Simulation summary

When CsCl-type PdMg (space group Pm-3m) is calculated with PET-OMAD-S (machine-learned potential) (remark: without LO-TO splitting), the top optical phonon is 246 cm⁻¹.
When zinc blende aluminum antimonide is calculated with HSE, the theoretical band gap is 1.85 eV. Experiment gives AlSb (F-43m) a band gap of 1.68 eV (27 K).
When hcp lithium metal (space group P6_3/mmc) is calculated with GGA-PBEsol, the volume is 20.0 Å³ per atom. Experiment gives it a volume of 21.34 Å³/atom (78 K, diffraction).
When NiCu2Al (space group P2/m) is calculated with GGA-PBEsol, the density of states within about 0.2 eV of the Fermi level is 0.443 states/eV per atom, the mean Fermi velocity is 5.489 10⁵ m/s, the shear modulus (Hill average) is 48.85 GPa, the Young's modulus (Hill average) is 133.3 GPa, the Poisson's ratio (Hill average) is 0.365 and the longitudinal speed of sound in a polycrystal is 5.505 km/s.
When alpha-AuTi is calculated with GGA-PBEsol, the resistivity at 300 K is 15.5 μΩ cm.
When CaMg2As2 (space group P-3m1) (at 1 GPa) is calculated with GGA-PBEsol, the theoretical smallest direct gap is 1.665 eV.
When orthorhombic AlY2ScN4 (space group Cmmm) is calculated with LDA (remark: doubtful: the gap is so narrow that the bands may be inverted), the mean electron mass is 0.16 electron masses.
We ran vdW-DF-cx on antifluorite Li2Se (space group Fm-3m) (at 8 GPa) and found that its hole mass (harmonic mean over directions) is 0.539 m_e.
When hexagonal close-packed zirconium is calculated with r²SCAN, the volume is 23.5 Å³ per atom. Experimentally, it has a volume of 23.28 Å³/atom (diffraction).
When alpha′-Ag3In (space group Pm-3m) (-0.5% biaxial strain in the (001) plane) is calculated with GGA-PBEsol, the resistivity times mean free path, ρλ (along c) is 9.250 10⁻¹⁶ Ω m².
When sellaite (magnesium fluoride) is calculated with GGA-PBEsol, the bulk modulus is 101 GPa. When it is measured, the bulk modulus is 101.6 GPa (rutile, isothermal, converted from adiabatic, ultrasonic).
We ran PBEsol on HSE06 bands+SOC on tetragonal ordered AlAs0.5Sb0.5 (space group P-4m2) (-2% biaxial strain in the (001) plane) and found that its electron mobility at 300 K (mean over directions) is 960.4 cm²/(V s), its electron mobility at 300 K (in the strained plane, on average) is 963.7 cm²/(V s) and its electron mobility at 300 K (normal to the strained plane) is 953.8 cm²/(V s).
When tetragonal BeCd2SeTe2 (space group I-4m2) is calculated with r²SCAN, the mean electron mass is 0.14 electron masses.
When zinc blende indium phosphide (space group F-43m) (+2.4% uniaxial strain along [110], other dimensions held) is calculated with GGA-PBE (remark: doubtful: the gap is so narrow that the bands may be inverted), the hole mass (harmonic mean over directions) is 0.097 m_e. In the lab, unstrained InP (F-43m) shows a hole mass of 0.4 m_e (298 K).
When calcium carbide-I (at 15 GPa) is calculated with PET-OMAD-S+D3(BJ) (machine-learned potential), the volume is 12.6 Å³ per atom. When CaC2 (P-1) at ambient pressure is measured, the volume is 16.32 Å³/atom (diffraction).
When cubic SnPd2Lu (space group Fm-3m) is calculated with GGA-PBEsol, the bulk modulus is 133 GPa.
When zinc blende gallium antimonide is calculated with LAK, the volume is 30.6 Å³ per atom.
We ran r²SCAN on trigonal Ga2Ni (space group P-3m1) and found that its energy of formation is -0.11 eV per atom.
We ran GGA-PBEsol on δ′-NbN (space group P63/mmc) and found that its resistivity from phonons at 300 K (in the basal plane) is 15.86 μΩ cm, its resistivity from phonons at 300 K (along c) is 12.97 μΩ cm, its electron-phonon coupling constant λ is 0.187 and its electrons' mean free path at 300 K is 15.46 nm. In experiments on NbN (phase not stated), the resistivity is 60 μΩ cm (300 K, nitrided powder), the resistivity is 58 μΩ cm and the electron–phonon coupling constant is 0.95 (femtosecond pump-probe reflectivity).
When orthorhombic Ta3ZrC4 (space group Pmmm) is calculated with MS2, the density of states within about 0.2 eV of the Fermi level is 0.313 states/eV per atom.
When orthorhombic In3P2Sb (space group Imm2) is calculated with PET-OMat-S (machine-learned potential), the volume is 29.5 Å³ per atom.
We ran GGA-PBEsol on trigonal ZrHf2C3 (space group P-3m1) (on the lattice of Hf2TiC3) and found that its resistivity from phonons at 300 K (in the basal plane) is 10.62 μΩ cm, its resistivity from phonons at 300 K (along c) is 10.01 μΩ cm, its electron-phonon coupling constant λ is 0.145 and its electrons' mean free path at 300 K is 31.63 nm.
When hexagonal hafnium diboride (-2.4% uniaxial strain along [0001]) is calculated with GGA-PBEsol, the resistivity from phonons at 300 K (in the basal plane) is 4.306 μΩ cm, the electron-phonon coupling constant λ is 0.122 and the electrons' mean free path at 300 K is 50.48 nm. In experiments on unstrained HfB2 (P6/mmm), the resistivity is 10.6 μΩ cm (298 K).
When rhombohedral GaScY2N4 (space group R-3m) is calculated with LDA, the mean electron mass is 0.30 electron masses.
When trigonal InAuPdSb (space group P3m1) is calculated with PET-OMAD-S (machine-learned potential), the shear modulus (Hill average) is 24.99 GPa, the Young's modulus (Hill average) is 69.11 GPa, the elastic constant C11 is 115.8 GPa, the elastic constant C12 is 89.89 GPa, the elastic constant C13 is 77.65 GPa and the elastic constant C33 is 169.9 GPa.
We ran GGA-PBEsol on hexagonal NbTiN2 (space group P-6m2) and found that its elastic constant C13 is 116.4 GPa, its elastic constant C33 is 790.4 GPa, its elastic constant C44 is 147.3 GPa, its Poisson's ratio (Hill average) is 0.243, its longitudinal speed of sound in a polycrystal is 8.928 km/s and its transverse speed of sound in a polycrystal is 5.200 km/s.
When tetragonal ordered Sc0.5Al0.5N (space group P-4m2) is calculated with WC, the mean electron mass is 0.62 electron masses.
When Ge2Si (space group I41/amd) (+3% biaxial strain in the (001) plane) is calculated with GGA-PBEsol, the lowest optical phonon at the zone centre (negative if imaginary) is 82.35 cm⁻¹, the mean lattice thermal conductivity at 300 K is 45.64 W/(m K), the lattice thermal conductivity across the c axis at 300 K is 52.56 W/(m K) and the mean lattice thermal conductivity at 300 K with a single isotope of each element is 54.48 W/(m K).
We ran PET-OMAD-S (machine-learned potential) on ZrHfNb2N4 (space group P-6m2) and found that its volume is 11.0 Å³ per atom.
We ran PET-MAD-S 1.6 (machine-learned potential) on HfZr2NbN4 (space group P-6m2) and found that its bulk modulus is 238 GPa.
We ran SevenNet-l3i5 (machine-learned potential) on trigonal NbHfC2 (space group P-3m1) and found that its shear modulus (Hill average) is 138.4 GPa, its Young's modulus (Hill average) is 352.2 GPa, its elastic constant C11 is 456.8 GPa, its elastic constant C12 is 136.3 GPa, its elastic constant C13 is 137.3 GPa and its elastic constant C33 is 602.9 GPa.
When tetragonal ordered Ta0.75Nb0.25C (space group P4/mmm) is calculated with GGA-PBEsol (remark: without LO-TO splitting), the top optical phonon is 655 cm⁻¹.